Simulation summary

[mBEEF] Nb4W2Mo3 intermetallic (space group P-3m1), -0.5% (0001) biaxial strain (remark: doubtful): average DOS within approximately ±0.2 eV of the Fermi level = 0.548 states/eV per atom
[TPSS] Ge3SeTe2 (space group Pmmn) (remark: doubtful): electron effective mass = 0.13 m_e
[DFT (r2SCAN)] RhSn2 intermetallic (space group Cmce), +2% strain along the [100] axis, no transverse cell relaxation: strain energy per atom = 4.513 meV/atom, axial stress under uniaxial loading (tensile positive) = 3.526 GPa
[hybrid DFT (HSE06)] cubic ScPb2TaO6 (space group Fm-3m), at 6 GPa: calculated band gap = 3.7 eV
[EV93] ordered Mg0.25Hg0.25Zn0.5Te (space group Amm2): electron effective mass = 0.09 m_e
[WC] Ni3Pd intermetallic (space group Imm2): total magnetic moment per atom = 0.6 μ_B/atom; vs experiment: Ni0.75Pd0.25 (alloy, Fm-3m): saturation moment per atom 0.59 μB
[DFT (r2SCAN)] Cr4Al3 intermetallic (space group I4/mmm), -0.8% (001) biaxial strain (remark: doubtful): average DOS within approximately ±0.2 eV of the Fermi level = 0.215 states/eV per atom, spin polarization P close to the Fermi level = 71.84 %, largest on-site spin moment = 2.529 Bohr magnetons, strain energy per atom = 1.471 meV/atom, average in-plane normal stress (+ tensile, − compressive) = -2.239 GPa
[HSE03] Cs2Hg2Te3 (space group C2/m), +1.5% shear strain between [100] and [010]: calculated direct band gap = 0.803 eV
[DFT (r2SCAN)] MoClI3 (space group P63mc): total magnetic moment per atom = 0.4 μ_B/atom
[DFT (r2SCAN)] Sr4Li3AgTe4F4 (space group I-42m), uniaxial [110] strain of -3%: strain energy per atom = 4.962 meV/atom, axial stress under uniaxial loading (tensile positive) = -2.299 GPa
[DFT (r2SCAN)] indium mononitride, +2.25% (0001) biaxial strain: min. optical phonon freq. at Γ (imag. as negative) = 91.32 cm⁻¹
[optB88-vdW] LuCoGa5 intermetallic (space group P4/mmm) (remark: doubtful: it includes the strain energy of another functional's geometry): E_form = -0.4 eV atom⁻¹
[DFT (r2SCAN)] calcium manganese chromium fluoride Ca2MnCrF10 (space group P-1), pressure: 6 GPa: volume = 12 Å3/atom
[DFT (PBEsol)] Sc2VAsO8 (space group Amm2), +2.25% (001) biaxial strain: calculated direct band gap = 3.110 eV
[PET-OMat-S (machine-learned potential)] LaCe2Fe3Ge9 (space group Fmm2), +0.5% biaxial strain in the (001) plane: volume = 19 Å3/atom
[SOGGA] 4H-germanium, uniaxial [0001] strain of +1%: volume = 23 Å3/atom; vs experiment: unstrained Ge (Fd-3m): volume 22.63 Å³/atom (diffraction)
[EAM (force field)] PdCu4 intermetallic (space group C2/m): min. optical phonon freq. at Γ (imag. as negative) = 106.4 cm⁻¹
[hybrid DFT (HSE06)] dipalladium silicide (space group P-62m): calculated band gap = 0.0 eV; vs experiment: band gap 0 eV (a metal, no gap)
[DFT (PBEsol)] BaSr2CaTe4 (space group P2/m): polycrystalline shear wave velocity = 2.069 km s⁻¹, Debye temperature from elastic constants = 206.2 K
[r²SCAN+D3(BJ)] C8H6BrN3O2 (space group P-1): largest Br–ligand distance in the first coordination shell = 1.895 angstrom
[GAM] Si13C (space group Imm2), pressure: 5 GPa: volume = 17 Å3/atom
[hybrid DFT (HSE06)] SrTaNO2 (space group Pmc2_1), uniaxial [010] strain of +2%: largest Ta–ligand distance in the first coordination shell = 2.292 angstrom, average lateral strain = -0.389 %
[DFT (PBEsol)] CoNi7 intermetallic (space group I4/mmm): average DOS within approximately ±0.2 eV of the Fermi level = 1.454 states/eV per atom, spin polarization P close to the Fermi level = -77.81 %, largest on-site spin moment = 1.720 Bohr magnetons, MAE density (easy axis if positive) = -0.102 MJ/m³, atomic orbital magnetic moment (most magnetic element) = 0.084 Bohr magnetons
[HLE16] vanadium cobalt iridium silicide V2CoIrSi2 (space group P-4m2), uniaxial [110] strain of -2%: calculated band gap = 0.0 eV